{"formula": "AlIn2P2As", "sg": "P3m1", "xc": "DFT-PBEsol", "remark": "without LO-TO splitting", "ω_max(Γ) [cm^-1]": 370}
{"formula": "intermetallic Fe2Co3Ni3", "sg": "P4mm", "xc": "EAM (force field)", "G_H [GPa]": 60.31, "Young's modulus (Voigt–Reuss–Hill average) [GPa]": 160.7, "elastic constant C11 [GPa]": 193.3, "elastic constant C12 [GPa]": 143.4, "elastic constant C13 [GPa]": 143.0, "elastic constant C33 [GPa]": 192.6}
{"formula": "R-niobium pentoxide", "xc": "PBE+D2", "remark": "doubtful: it includes the strain energy of another functional's geometry", "E − E(C2/c) [meV/atom]": 40.47}
{"formula": "copper bismuth sulfide (CuBi2S4)", "case": "2D sheet", "xc": "DFT-PBEsol", "average nearest-neighbor distance ⟨d_NN⟩ [Å]": 2.618, "z_max − z_min of the atomic positions [Å]": 9.083, "a [Å]": 3.850, "average distance from the Cu site to its 6 nearest neighbors [Å]": 2.516}
{"formula": "clinopyroxene CoCaSi2O6", "xc": "DFT-PBEsol", "a [Å]": 9.871, "lattice constant b [Å]": 8.840, "lattice parameter c [Å]": 5.187, "mass density [g/cc]": 3.824, "average nearest-neighbor distance ⟨d_NN⟩ [Å]": 1.737, "∠(a, c) of the conventional cell [degrees]": 105.4, "expt.": "a = 9.806, b = 8.95, c = 5.243 Å (single crystal, single-crystal X-ray diffraction, on the paper's own axes)"}
{"formula": "GaIn5Te2Se4", "case": "2D sheet, +3% equibiaxial in-plane strain", "xc": "revPBE", "effective mass of electrons [mₑ]": 0.18}
{"formula": "zirconium monogermanide (ZrGe)", "sg": "Fm-3m", "xc": "DFT-PBE", "elastic constant C44 [GPa]": 23.21}
{"formula": "AuInS3", "sg": "C2/c", "xc": "PBE+D3(BJ)", "calculated energy band gap [eV]": 0.38}